Simulation summary

Crystal & Symmetry & System & Theory & Remark & Result & observed \\
\hline
Bi2Te2Se & - & two-dimensional crystal, biaxial strain ε_∥ = +2% & WC & - & computed E_g (direct) 1.130 eV & - \\
PbHfO2S & P4/mmm & under 3 GPa & DFT (LDA) & - & elastic stiffness c33 257.0 GPa; elastic stiffness c44 31.41 GPa & - \\
Sr2TiNbO6 & P4/mmm & - & SevenNet-l3i5 (machine-learned potential) & - & volume per atom 13 Å^3/atom & - \\
MgO & - & two-dimensional crystal & DFT (LDA) & - & electron affinity χ 1.9 eV & - \\
ordered Sn0.5Si0.25Ge0.25O2 & Immm & - & DFT-r2SCAN & - & m_h* (harmonic average over directions) 1.427 mₑ & - \\
Y2NAs & P3m1 & in the unit cell of La2NAs & PBE0 & - & computed E_g (direct) 2.099 eV & - \\
Rh2P & Fm-3m & - & DFT (LDA) & - & volume per atom 14 Å^3/atom & volume 13.85 Å³/atom (diffraction) \\
ZnSiO3 & Ibam & - & DFT-PBE & - & cell length a 9.455 angstrom; lattice parameter b 11.01 angstrom; c lattice constant 5.533 angstrom; mass density 3.264 g/cm^3; mean NN distance 1.700 angstrom & ZnSiO3 (amorphous): density 3.86 g/cm³ (glass) \\
TiWRuAl2 & I4mm & +1% [100] uniaxial strain & LAK & - & density of states within about 0.2 eV of the Fermi energy 0.638 states/eV per atom & - \\
ordered W0.5Mo0.5GeSi & Cm & +2.4% equibiaxial strain in (010) & optB88-vdW & - & density of states within about 0.2 eV of the Fermi energy 0.211 states/eV per atom & - \\
MoAg & Cmmm & - & AM05 & - & volume per atom 16 Å^3/atom & - \\
AlTaO4 & Cmmm & - & HSE06@PBE & - & computed E_g (direct) 3.776 eV & - \\
Na2Nb3S6 & R32 & +2% uniaxial deformation along [0001], cell otherwise fixed & DFT-PBEsol & - & mean NN distance 2.542 angstrom; minimum distance from Nb to its nearest neighbors 2.468 angstrom; longest Nb–X distance (X = first-shell neighbor) 2.479 angstrom & - \\
BiI2 & I4/mmm & - & PBE+D3 & - & density of states within about 0.2 eV of the Fermi energy 0.616 states/eV per atom; average Fermi velocity 4.987 10⁵ m/s & - \\
CaPt & P2_13 & - & DFT-r2SCAN & - & volume per atom 22 Å^3/atom & - \\
GaAl2B3N6 & Cm & -3% [100] uniaxial strain & SevenNet-0+D3(BJ) (machine-learned potential) & - & volume per atom 8 Å^3/atom & - \\
HfS2 & I-42d & - & DFT-HSE06 & - & computed E_g (direct) 3.148 eV & - \\
CuO & P4_2/mmc & -0.75% equibiaxial strain in (001) & DFT-PBE & - & lowest zone-center optical phonon frequency (negative if imaginary) 174.7 cm-1 & - \\
Zn3SeTe2 & P3m1 & - & Stillinger-Weber (force field) & - & G_H 28.27 GPa; aggregate Young's modulus Y (VRH) 74.67 GPa; elastic stiffness c11 114.5 GPa; elastic stiffness c12 54.18 GPa; elastic stiffness c13 45.32 GPa; elastic stiffness c33 107.4 GPa & - \\
MoB2 & P6_3/mmc & - & DFT-PBEsol & without LO-TO splitting & top zone-centre optical mode 770 cm-1 & - \\
Ag3Sn4 & Amm2 & in the unit cell of Ag3In4 & DFT-r2SCAN & - & mean NN distance 2.925 angstrom; average first-shell bond length around the Sn site 3.164 angstrom & - \\
HfP2S6 & Fdd2 & -1% equibiaxial strain in (001) & DFT-r2SCAN & - & volume per atom 27 Å^3/atom & - \\
ordered GeS0.4Se0.6 & C2/m & - & DFT-r2SCAN & - & volume per atom 21 Å^3/atom & - \\
GaAl4BN6 & P3m1 & - & PET-OMat-S (machine-learned potential) & - & volume per atom 10 Å^3/atom & - \\
TiNi & P4/nmm & - & DFT-r2SCAN & - & DOS at the Fermi level 1.086 states/eV per atom; average Fermi velocity 2.133 10⁵ m/s & - \\
Sb4Se3Te3 & C2/m & +3% shear strain between [010] and [100] & rev-vdW-DF2 & - & mean NN distance 2.909 angstrom; minimum distance from Sb to its nearest neighbors 2.820 angstrom; longest Sb–X distance (X = first-shell neighbor) 3.163 angstrom & - \\
SnSi2Ge3 & I-4m2 & +3% biaxial strain in the (001) plane, other dimensions held & DFT-PBE & doubtful & total energy per atom referenced to zero strain 17.99 meV atom⁻¹ & - \\
MgGeO3 & C2/m & - & DFT-PBEsol & - & heat of formation -2.2 eV/atom & MgGeO3 (phase not stated): formation enthalpy -1208.3 kJ/mol (298 K) \\
Ba2Sb2O5 & P2_1/c & -1% equibiaxial strain in (001) & CHGNet 0.3.0 (machine-learned potential) & - & total energy per atom referenced to zero strain 0.951 meV atom⁻¹; average of the two in-plane principal stresses (tension taken as positive) -0.790 GPa & - \\
ZrCuSi2 & P4/nmm & - & DFT-r2SCAN & - & cell length a 3.687 angstrom; c lattice constant 9.105 angstrom; mass density 5.660 g/cm^3; mean NN distance 2.534 angstrom; minimum distance from Cu to its nearest neighbors 2.387 angstrom; longest Cu–X distance (X = first-shell neighbor) 2.607 angstrom & - \\
MnZnSb2O7 & C2 & +1.6% uniaxial strain along [010], other dimensions held & DFT-PBE & - & mean NN distance 1.965 angstrom; minimum distance from Sb to its nearest neighbors 1.922 angstrom; longest Sb–X distance (X = first-shell neighbor) 2.089 angstrom & - \\
Mg2CdZn3O6 & P3m1 & +2.4% biaxial strain in the (11-20) plane & PBE+U & - & CBM effective mass 0.24 mₑ & - \\